crystal & symmetry & functional & result & measured \\
\hline
Sc$_3$AsS$_2$ & P$\bar{3}$m1 & r2SCAN meta-GGA & volume 18.6 Å³ per atom & - \\
MgOHF & Pnma & r2SCAN meta-GGA & density 2.79 g/cm³; energy above competing phases -5 meV/atom; cohesive energy 4.56 eV/atom & MgOHF (phase not stated): density = 2.743 g/cm³ (X-ray density, X-ray cell volume) \\
GaAgTeS & Cc & Boltzmann equation in r2SCAN+rVV10 & share of the lattice thermal conductivity that is tunnelling between modes at 300 K by the Boltzmann equation in r2SCAN 9.87 %; ratio of the best direction's lattice thermal conductivity to the worst's at 300 K by the Boltzmann equation in r2SCAN 1.34; lattice thermal conductivity in its worst direction at 300 K by the Boltzmann equation in r2SCAN 0.81 W/(m K); mean width of the phonons, as a share of their frequency, at 300 K by the Boltzmann equation in r2SCAN 3.59 %; mean lattice thermal conductivity at 300 K by the Boltzmann equation in r2SCAN 0.91 W/(m K) & - \\
NbZrSrBaO$_6$ & F$\bar{4}$3m & r2SCAN meta-GGA & volume 14.0 Å³ per atom & - \\
Cs$_3$SCl & Pnma & r2SCAN meta-GGA & volume 48.0 Å³ per atom & - \\
YAsP$_4$ (120) & P2$_1$/m & r2SCAN meta-GGA & surface energy 0.79 J/m² & - \\
Nb$_2$TiZnO$_8$ & C2/c & r2SCAN meta-GGA & shear modulus 71 GPa; Young's modulus 188 GPa & - \\
Sn$_2$Y (111) & Cmcm & r2SCAN meta-GGA & work function 3.97 eV & - \\
ZnMg$_3$Te$_4$ & P$\bar{4}$3m & G0W0@r2SCAN & computed excess of the least direct gap over the band gap by G0W0, before the exciton 0.00 eV & - \\
Bi$_4$Cu$_3$La$_3$ & I$\bar{4}$3d & r2SCAN meta-GGA & lattice thermal conductivity along a at 300 K by the Boltzmann equation in r2SCAN 2.36 W/(m K); lattice thermal conductivity along b at 300 K by the Boltzmann equation in r2SCAN 2.36 W/(m K); lattice thermal conductivity along c at 300 K by the Boltzmann equation in r2SCAN 2.36 W/(m K); free path beyond which half of the heat is carried at 300 K by the Boltzmann equation in r2SCAN 30.2 nm; mean lattice thermal conductivity with one isotope of each element at 300 K by the Boltzmann equation in r2SCAN 2.38 W/(m K); share of the heat-carrying phonons' scattering that is by four-phonon collisions at 300 K by the Boltzmann equation in r2SCAN 5.5 % & - \\
Pb$_2$Pt & I4/mcm & r2SCAN meta-GGA & net moment 0.00 μB per atom & - \\
PbTi$_2$C MAX phase & - & Eliashberg theory (on r2SCAN's linear response, with PBEsol's spin-orbit correction) & Sommerfeld coefficient γ in r2SCAN, with any correction for spin-orbit coupling 6.71 mJ/(mol K²); superconducting temperature by anisotropic Eliashberg theory in r2SCAN, with any correction for spin-orbit coupling 0.3 K; electron-phonon coupling λ 0.36; superconducting temperature by isotropic Eliashberg theory 0.2 K; London penetration depth without defects in r2SCAN, with any correction for spin-orbit coupling 54 nm; coherence length without defects in r2SCAN, with any correction for spin-orbit coupling 2691 nm & - \\
Ni$_2$NaO$_3$ & P$\bar{3}$m1 & r2SCAN meta-GGA & shear modulus 47 GPa; Young's modulus 127 GPa & - \\
Ca$_4$Te$_3$Se & P$\bar{4}$m2 & HSE06 hybrid DFT & computed least direct gap 3.23 eV & - \\
CoSn2 & I4/mcm & OFR2 & volume 17.8 Å³ per atom & volume = 18.42 Å³/atom (diffraction) \\
TiGe$_2$O$_6$ & C2/c & r2SCAN+U & shear modulus 55 GPa; Young's modulus 138 GPa & - \\